HSE06@PBE gives the (10-10) surface plane of wurtzite SiC (8.0 Å film, hydrogen-capped) a calculated band-gap energy of 3.99 eV. When bulk SiC (2H, P63mc) is measured, the band gap is 3.3 eV.
GGA-PBEsol predicts that a neutral Hf vacancy defect (VHf) (site 1 of 2) in ordered Hf0.5Zr0.25Ti0.25O2 [#6] (24-atom cell, from the pure elements) (remark: doubtful: it includes the strain energy of another functional's geometry) has a formation energy of 16.47 eV.
GGA-PBEsol predicts that Sn2TiO4 [#135] has a calculated largest energy gap near the Fermi level of 1.012 eV and a calculated energy gap between occupied and unoccupied states of 1.012 eV. As measured, it has an optical gap of 1.5 eV (roughly, the onset of the photovoltage, at an unstated temperature, by surface photovoltage spectroscopy, on a powder).
DFT-LDA predicts that I substituting for Se (next to 3 Sc) in Pb2Sc2Se5 [P-3m1] (1 in 20) (remark: doubtful) has a cell spin magnetic moment of 0.000 μB and a maximum local spin moment of 0.000 μB.
revTPSS predicts that NiSi2 [Fm-3m] has an electronic density of states near the Fermi level (within about 0.4 eV) of 0.298 states/eV per atom.
PBE+D3 gives Li3Al2GaO6 [C2/m] a formation energy of -2.36 eV per atom.
SevenNet-l3i5 (machine-learned potential) gives the (1 1 0) surface plane of VTaC2 [#123] (6.5 Å film) an E_surf of 1.77 J/m2.
HSE06 hybrid DFT predicts that ordered Sc0.5Al0.5N [#166] has a calculated band-gap energy of 1.88 eV.
SevenNet-l3i5 (machine-learned potential) gives Hf substituting for Mo in MoCrC2 [P63/mmc] (1 in 8) a ΔE_sub of -0.51 eV.
GGA-PBE predicts that CdSbS2Cl [Pnma] has a V/N of 24.6 Å^3/atom. When CdSbS2Cl (Pnma) is measured, the volume is 23.80 Å³/atom (293 K, diffraction).
r2SCAN+D3(BJ) gives a neutral Cd vacancy defect (VCd) (site 4 of 6) in Cd3SSe2 [#8] (36-atom cell) (remark: doubtful: the moment doesn't fit the electron count, so bands are partly filled on this k-mesh) a calculated largest energy gap near the Fermi level of 1.187 eV and a calculated energy gap between occupied and unoccupied states of 0.000 eV.
r2SCAN meta-GGA predicts that Mg3Ni18Pt2B6 [Immm] (close pair) has a pair interaction energy (negative = attractive) of 0.260 eV.
r2SCAN meta-GGA predicts that a 2D sheet of W3Se5S (remark: doubtful: it includes the strain energy of another functional's geometry) has a formation energy of -0.63 eV per atom.
r2SCAN meta-GGA gives SnSiGeO6 [#1] a V/N of 14.4 Å^3/atom.
r2SCAN meta-GGA predicts that the (1 0 0) surface plane of ScPdZn [#63] (4.3 Å film) has an electron work function of 3.98 eV.
GGA-PBEsol predicts that CoCu3 [#47] has an electronic density of states near the Fermi level (within about 0.2 eV) of 0.846 states/eV per atom, a mean Fermi speed of 3.052 10⁵ m/s, a spin polarization ratio near the Fermi energy of -62.85 % and a maximum local spin moment of 1.463 μB.
r2SCAN+D4 gives the (10-10) surface of wurtzite CdS [P63mc] (10.7 Å film) a conduction band minimum below the vacuum level of 4.30 eV. Experiment gives CdS (P63mc) an electron affinity of 4.5 eV (approximate value).
r2SCAN meta-GGA gives ordered Na6ZnSe0.5S3.5 [#156] a V/N of 21.5 Å^3/atom.
RPBE predicts that the (100) surface of TiTaGeSi3 [C2] (6.4 Å film) has an electronic density of states near the Fermi level (within about 0.2 eV) of 0.542 states/eV per atom.
PBEsol+D3(BJ) gives ordered Zn0.25Cd0.75S [#215] an elastic-constant Debye temperature T_D of 223.2 K.
AM05 gives a neutral C interstitial (C_i) in ThZn4 [#139] (under -1.5% of biaxial strain in the (001) plane, 25-atom cell) an electronic density of states near the Fermi level (within about 0.4 eV) of 0.476 states/eV per atom.
HSE06@PBE predicts that ordered Mg0.5Hg0.5S [#160] has a calculated band-gap energy of 1.71 eV.
PBE+D3(BJ) gives Ge2CO2 [#119] a lattice parameter a of 3.131 Å, a c lattice constant of 12.41 Å, a D_calc of 5.168 g/cm^3, an average nearest-neighbor distance of 1.846 Å and an avg. distance from Ge to its 4 NNs of 1.882 Å.
vdW-DF-C09 gives the (100) surface of Ga2AlAs3 [Imm2] (10.2 Å film) a valence band maximum below the vacuum level of 5.04 eV.
r2SCAN+D3(BJ) gives a 2D sheet of BiSb5Te9 [#8] (2 layers) an average electron effective mass of 0.10 mₑ.
WC gives a 2D sheet of CdFeBr4 a maximum local spin moment of 3.512 μB.
HSEsol gives the (11-20) surface plane of Al2CS [#160] (3.4 Å film) a calculated band-gap energy of 2.62 eV.
r2SCAN meta-GGA gives a neutral Sc vacancy (site 2 of 3) in InScN2 [Cm] (36-atom cell) a mean outward relaxation of the nearest neighbours around the defect of 0.239 Å and a greatest distance moved by any host atom of 0.300 Å.
HSE06 hybrid DFT predicts that a 2D sheet of BiSb3Se3Te3 [#8] (2 layers) (remark: doubtful) has a valence band maximum below the vacuum level of 5.51 eV.
r2SCAN+D3(BJ) gives a Pb substitutional on In (PbIn) (next to 1 In and 3 Te) in ordered In0.5Ga0.5S0.25Te0.75 [#156] (1 in 8) a lattice parameter a of 4.099 Å, a c lattice constant of 17.10 Å, an average bond length at the dopant site (4 nearest neighbors) of 2.962 Å and a change in average atomic volume of 0.778 %.
GGA-PBEsol gives YNbO4 [#13] a lattice parameter a of 5.090 Å, a lattice constant b of 5.395 Å and a c lattice constant of 5.281 Å.
HSEsol predicts that the (11-20) surface plane of InAl2Sb3 [#156] (6.6 Å film) has a valence band maximum below the vacuum level of 5.27 eV.